First-principles data

HSE06+D3 predicts that trigonal sulfur (P3_221) (at p = 1 GPa) has a calculated band gap of 3.25 eV. Experiment gives S (Fddd) at ambient pressure a band gap of 2.65 eV (298 K).

hybrid DFT (HSE06) predicts that orthorhombic AlMgNO (Pmc2_1) has a calculated band gap of 4.23 eV.

GAM gives Ba2Cu2Cd2S5 (C2/m) a calculated band gap of 1.13 eV. Experiment gives it a band gap of 2.21 eV (UV-vis diffuse reflectance).

HSE03 gives CsPbH (P21/m) (on the lattice of CsSnH) a calculated band gap of 0.77 eV.

DFT (LDA) gives orthorhombic Al2CrOs3 (Cmmm) a calculated band gap of 0.00 eV.

DFT (r2SCAN) predicts that hexagonal AgCuIn (P-6m2) (at p = 3 GPa) has a calculated band gap of 0.00 eV.

r2SCANh predicts that KRbCd2Ir2Cl12 (C2) (+2% uniaxial strain along [100], other dimensions held) has a calculated band gap of 3.46 eV.

r2SCAN+rVV10 predicts that PbCO3 (Pmmn) has a calculated band gap of 3.70 eV. Experiment gives PbCO3 (Pnma) a band gap of 4.4 eV.

HSE06+D3 gives O1-nickel dioxide (P-3m1) (-1.5% axial strain in the [0001] direction) a calculated band gap of 2.61 eV.

DFT (r2SCAN) gives tetragonal Al4CrFe5 (P4/mmm) (remark: doubtful: the cell isn't fully relaxed) a calculated band gap of 0.00 eV.

DD-PBE0 gives orthorhombic ordered Cs0.5Rb1.5PI5 (Pmm2) a calculated band gap of 3.08 eV.

hybrid DFT (HSE06) predicts that rhombohedral gallium nitride (R3m) has a calculated band gap of 3.08 eV. As measured, GaN (2H, P63mc) has a band gap of 3.4 eV.